* monoclinic CaCdZnO₃ in P2₁/m: HSEsol calculated smallest direct gap 2.838 eV
* Sr2Zn3O5 in Immm: HISS calculated smallest direct gap 3.107 eV, hole mass (harmonic mean over directions) 1.200 m_e
* tetragonal Mg₂SnSiN₄ in I4̄2m: hybrid DFT (HSE06) calculated smallest direct gap 3.206 eV
* monoclinic lanthanum scandate (LaScO₃) in P2₁/m: HSE12s calculated smallest direct gap 5.595 eV; vs lab value: LaScO3 (Pnma): band gap = 6.0 eV (onset of optical conductivity)
* LiTiPtAl in F-43m: DFT (LDA) calculated smallest direct gap 1.443 eV
* monoclinic LiVF₆ in C2/m, -1.2% axial strain in the [001] direction: r²SCAN+D3(BJ) calculated smallest direct gap 3.425 eV
* 6H-ZnS in P63mc, at 3 GPa: AM05 calculated smallest direct gap 2.359 eV; vs lab value: ZnS (6H, P63mc) at ambient pressure: band gap = 3.84 eV
* tetragonal ordered Mg₀.₅Zn₀.₅S in I4̄2d, +3% axial strain in the [110] direction: WC calculated smallest direct gap 2.459 eV
* cubic Ba₂RhVO₆ in Fm3̄m, same cell size and shape as Ba₂RhNbO₆: Hartree-Fock calculated smallest direct gap 10.31 eV
* orthorhombic indium titanate (In₂TiO₅) in Cmcm: HISS calculated smallest direct gap 5.398 eV
* orthorhombic La₄Se₃O₄ in Amm2, -2.4% equibiaxial strain in (010): HISS calculated smallest direct gap 2.116 eV; vs lab value: unstrained La4Se3O4 (Amm2): optical gap = 1.9 eV (roughly, at an unstated temperature, by diffuse reflectance)
* Lu3ScSe3O4 in Amm2, on the lattice of Lu3ScS3O4: rev-vdW-DF2 (remark: doubtful: the k-mesh, or the interpolation on it, may be too coarse) calculated smallest direct gap 0.928 eV
* zinc-blende MgSe in F-43m, +1.5% biaxial strain in the (111) plane: GW (G0W0 from HSE06) calculated smallest direct gap 4.431 eV; vs lab value: unstrained MgSe (zincblende, F-43m): band gap = 4.0 eV
* monoclinic H₄SnAs₂F₂ in C2/m: vdW-DF3-opt2 calculated smallest direct gap 0.481 eV
* trigonal SnPtS₄ in P3̄m1, +1.5% axial strain in the [11̄00] direction: HSE06+D3(BJ) calculated smallest direct gap 2.194 eV
* Pb4SeTe3 in P4/mmm, +3% biaxial strain in the (110) plane, other dimensions held: LC-ωPBE calculated smallest direct gap 4.788 eV
* hexagonal BaZnBO₃F in P6̄: RS-DDH calculated smallest direct gap 7.634 eV
* MgIn2GeN4 in I-42m: r²SCAN+D3(BJ)-ATM calculated smallest direct gap 1.272 eV
* trigonal NaInTiF₆ in P312: QSGW calculated smallest direct gap 6.929 eV
* cubic gallium tantalate (GaTaO₄) in F4̄3m: LDA+U calculated smallest direct gap 4.900 eV
* rhombohedral Ga₇P₅As₂ in R3m: GW (G0W0 from r²SCAN) calculated smallest direct gap 2.042 eV
* ScZn3InO6 in R3m, at 2 GPa: r²SCAN+rVV10 calculated smallest direct gap 1.841 eV
* orthorhombic Mg₂Cd₂HgSe₅ in Imm2: hybrid DFT (HSE06) calculated smallest direct gap 1.860 eV
* CO2 in P42/mnm, at 4 GPa: TPSSh calculated smallest direct gap 8.765 eV